| crystal | space group | case | experimental value | functional | remark | result |
|---|---|---|---|---|---|---|
| SrCa$_2$Ga$_9$ | #166 | - | - | PET-OMat-S (machine-learned potential) | - | elastic constant C11 68.23 GPa; elastic constant C12 28.14 GPa; elastic constant C13 27.61 GPa; elastic constant C33 74.90 GPa; elastic constant C44 -2.24 GPa; highest zone-centre vibration of the computed cell 192.4 cm⁻¹ |
| TiRh5Ga4 | P4/mmm | - | - | PET-OMAD-S (machine-learned potential) | - | shear modulus (Hill average) 66.09 GPa; Young's modulus (Hill average) 177.8 GPa; elastic constant C11 292.6 GPa; elastic constant C12 121.8 GPa; elastic constant C13 170.3 GPa; elastic constant C33 217.9 GPa |
| Sr$_2$TiO$_3$F$_2$ | #129 | - | band gap 3.36 eV (powder, 295 K, diffuse reflectance) | LDA+U | - | calculated widest gap near the Fermi level 2.637 eV; calculated gap between filled and empty levels 2.637 eV |
| double perovskite MgLa$_2$GeO$_6$ | - | oxygen-site arsenic, on 1 of 18 sublattice sites | - | optB88-vdW | doubtful: it includes the strain energy of another functional's geometry | substitution energy 8.0 eV |